Computed values

| Formula | Symmetry | Case | Functional | Remark | Result | measured |
|---|---|---|---|---|---|---|
| VHfTaC3 | P3m1, #156 | - | DFT (PBEsol) | - | density of states within about 0.4 eV of the Fermi level 0.338 states/eV per atom | - |
| BaC8 | Fddd, #70 | - | DFT (PBE) | - | density of states within about 0.4 eV of the Fermi level 0.188 states/eV per atom | - |
| Ca3BiVO7 | I4mm | - | AM05 | - | density of states within about 0.4 eV of the Fermi level 0.258 states/eV per atom; spin polarisation near the Fermi level 50.95 %; largest spin moment on one atom 0.474 μB | - |
| HfSn3Se8 | Pm-3m, #221 | at a pressure of 2 GPa | RPBE | - | density of states within about 0.4 eV of the Fermi level 0.699 states/eV per atom | - |
| Cu2TiO4 | Fd-3m | at 10 GPa | r2SCAN meta-GGA | - | density of states within about 0.4 eV of the Fermi level 0.576 states/eV per atom; spin polarisation near the Fermi level -99.77 %; largest spin moment on one atom 0.683 μB | - |
| Ti3Nb2VN6 | Amm2 | +3% biaxial strain in the (001) plane | r2SCAN meta-GGA | - | density of states within about 0.4 eV of the Fermi level 0.462 states/eV per atom; energy relative to the unstrained cell 33.93 meV/atom; mean in-plane stress, positive in tension 17.86 GPa | - |
| WTiV2O8 | C2/m | - | LAK | - | density of states within about 0.4 eV of the Fermi level 0.356 states/eV per atom; spin polarisation near the Fermi level 91.35 %; largest spin moment on one atom 1.608 μB | - |
| Ti2Pt3Se10 | P-3m1, #164 | -2.4% (0001) biaxial strain | optB88-vdW | - | density of states within about 0.4 eV of the Fermi level 0.285 states/eV per atom | - |
| Ta2ReMoS8 | Pmm2, #25 | - | TPSS | - | density of states within about 0.4 eV of the Fermi level 0.476 states/eV per atom | - |
| CaCdFe5Zn5 | P3m1, #156 | - | r2SCAN meta-GGA | - | density of states within about 0.4 eV of the Fermi level 0.563 states/eV per atom; spin polarisation near the Fermi level -43.81 %; largest spin moment on one atom 2.732 μB | - |
| CoS2 | Pa-3, #205 | - | DFT (PBE) | - | density of states within about 0.4 eV of the Fermi level 0.494 states/eV per atom; spin polarisation near the Fermi level 44.45 %; largest spin moment on one atom 0.855 μB | ordered moment = 0.85 μB (for Co, neutron diffraction) |
| Li2AgBi | P4/mmm, #123 | P4/mmm configuration, 67% heteroatomic pairs | DFT-LDA | doubtful | density of states within about 0.4 eV of the Fermi level 0.296 states/eV per atom; energy relative to the Fm-3m order 35.62 meV/atom | - |
| WTaTe4 | P-3m1 | - | rVV10 | - | density of states within about 0.4 eV of the Fermi level 0.435 states/eV per atom; shear modulus (Hill average) 23.93 GPa; Young's modulus (Hill average) 59.64 GPa; elastic constant C11 107.9 GPa; elastic constant C12 31.32 GPa; elastic constant C13 13.51 GPa | - |
| Sn6S | P-31c, #163 | - | rev-vdW-DF2 | - | density of states within about 0.4 eV of the Fermi level 0.517 states/eV per atom | - |
| ZrTa2C3 | P-3m1, #164 | - | r2SCAN meta-GGA | - | density of states within about 0.4 eV of the Fermi level 0.266 states/eV per atom | - |
| TaTiN2 | P-6, #174 | +1.5% (0001) biaxial strain | DFT-LDA | - | density of states within about 0.4 eV of the Fermi level 0.373 states/eV per atom | - |